DFT results

[GGA-PBE] half-Heusler MnCoSb: magnetic moment per atom = 1.1 μ_B/atom; vs experiment: saturation moment per atom = 1.33 μB (C1b)
[LDA] copper bismuth sulfide CuBi2S4, two-dimensional crystal: work function Φ = 6.1 eV
[GGA-PBEsol] indium tantalum selenide InTaSe4 (space group Cmmm) (remark: without LO-TO splitting): ω_max(Γ) = 239 1/cm
[rev-vdW-DF2] Cd6S3Se2Te (space group P3m1): calculated band gap = 0.0 eV
[GGA-PBEsol] Cu-Ag-Al compound Cu2AgAl (space group Fm-3m): DOS within ~0.2 eV of EF = 0.263 states/eV per atom, mean Fermi speed = 12.53 10⁵ m/s, Hill-averaged shear modulus GH = 24.22 GPa, modulus of elasticity (Hill average) = 68.66 GPa, single-crystal elastic constant C11 = 139.8 GPa, single-crystal elastic constant C12 = 138.4 GPa
[BLYP] PtPdNi2 (space group C2/m), -2% uniaxial strain along [100]: magnetic moment per atom = 0.5 μ_B/atom
[PBEsol+D3(BJ)] Cs4SeS4 (space group P-43m), +4.5% (111) biaxial strain: calculated Eg^dir = 1.516 eV
[MACE-MPA-0 (machine-learned potential)] Al-Co-Cu compound Al2CoCu (space group P4/mmm), under uniaxial strain of +0.8% in the [110] direction: E(ε) − E(0) = 0.454 meV/atom, σ (uniaxial, tension positive) = 1.483 GPa
[GGA-PBE] Ti2AlC MAX phase: density ρ = 3.999 g cm⁻³, mean nearest-neighbour distance = 2.305 Å, lattice constant a = 3.067 Å, cell length c = 13.74 Å, Ti-site bond length averaged over the 3 nearest neighbours = 2.109 Å; vs experiment: density = 4 g/cm³ (polycrystal, 298 K), a = 3.058, c = 13.649 Å (polycrystal)
[r²SCAN] calcium hafnium nitride Ca4HfN4 (space group P-1), +1% (100) biaxial strain: volume per atom = 17 Å^3/atom
[r²SCAN+D3(BJ)] lutetium niobium selenide LuNbSe4 (space group P-6m2): calculated band gap = 0.0 eV
[MACE-MPA-0 (machine-learned potential)] ThIrIn (space group P-62m): formation energy from the elements = -0.8 eV/atom
[HSE06@PBE] Ga6NP5 (space group C222), +2.4% biaxial strain in (001), no Poisson relaxation: calculated Eg^dir = 1.260 eV
[GGA-PBEsol] Sr2SeSO2 (space group Cc), +2% biaxial strain in the (001) plane (remark: doubtful): hole effective mass mh* harmonically averaged over directions = 1.687 m_e
[LDA] Na2GeO3 (space group Cmc21), at 15 GPa: calculated band gap = 3.9 eV
[SCAN] sodium sulfide NaS (space group Pm-3m), at 6 GPa: DOS within ~0.2 eV of EF = 0.744 states/eV per atom, mean Fermi speed = 5.914 10⁵ m/s
[PET-OMat-S (machine-learned potential)] indium chloride In5Cl9 (space group R-3c): volume per atom = 32 Å^3/atom; vs experiment: volume = 28.01 Å³/atom (diffraction)
[rev-vdW-DF2] alpha-MoTe2, -2% (0001) biaxial strain: frequency of the lowest Γ-point optical mode (negative values denote imaginary frequencies) = 25.19 1/cm
[PBE+D3(BJ)] WTaS2Se2 (space group P-6m2): DOS within ~0.2 eV of EF = 0.444 states/eV per atom
[PBE+D3(BJ)] SnGeSe4 (space group P2/m), +2% uniaxial strain along [001], other dimensions held: mean nearest-neighbour distance = 2.631 Å, minimum distance from Ge to its nearest neighbors = 2.607 Å, largest Ge–ligand distance in the first coordination shell = 2.630 Å
[r²SCAN+rVV10] CsLiH4SO5 (space group Cm), +3% (001) biaxial strain (remark: doubtful): hole effective mass mh* harmonically averaged over directions = 3.287 m_e
[LDA] NbAs (space group I41md), +1% biaxial strain in the (110) plane: E(ε) − E(0) = 4.279 meV/atom, mean in-plane stress σ∥ (positive = tensile) = 3.970 GPa
[GGA-PBE] Ti-Nb-Al compound TiNbAl6 (space group C2/m), -1% (100) biaxial strain: DOS within ~0.2 eV of EF = 0.304 states/eV per atom
[GW (G0W0@PBE)] cubic BaZrO3 (space group Pm-3m), +2.4% biaxial strain in (110), no Poisson relaxation: calculated Eg^dir = 4.523 eV; vs experiment: unstrained BaZrO3 (cubic perovskite, Pm-3m): smallest direct gap = 4.86 eV (UV-visible transmittance)
[r²SCAN] PbSi5C3Ge3 (space group P3m1), at 4 GPa (remark: doubtful): DOS within ~0.4 eV of EF = 0.260 states/eV per atom
[r²SCAN] Mg-Ti compound MgTi (space group R-3m), lattice fixed to that of MgHf: DOS within ~0.2 eV of EF = 0.944 states/eV per atom, mean Fermi speed = 2.395 10⁵ m/s
[GGA-PBEsol] ordered Ge0.25Si0.75 (space group R3m), -1.5% (0001) biaxial strain: calculated band gap = 0.3 eV
[GGA-PBE] MgTiO3 (space group I4/mcm): density ρ = 3.767 g cm⁻³, mean nearest-neighbour distance = 1.995 Å, lattice constant a = 5.306 Å, cell length c = 7.527 Å, Ti-site bond length averaged over the 6 nearest neighbours = 1.944 Å; vs experiment: MgTiO3 (R-3): density = 4 g/cm³
[LDA] ScSb3Te6 (space group R3m) (remark: doubtful: the gap is so narrow that the bands may be inverted): hole effective mass mh* harmonically averaged over directions = 0.104 m_e
[r²SCAN] Pd-Ir-Co-Pt compound PdIrCo4Pt2 (space group P2/m) (remark: doubtful: it includes the strain energy of another functional's geometry): formation energy from the elements = 0.0 eV/atom
[GGA-PBE] Ti3Co3Ge2Si (space group P-6): magnetic moment per atom = 0.1 μ_B/atom
[r²SCAN+rVV10] Sc4YN5 (space group Immm): volume per atom = 12 Å^3/atom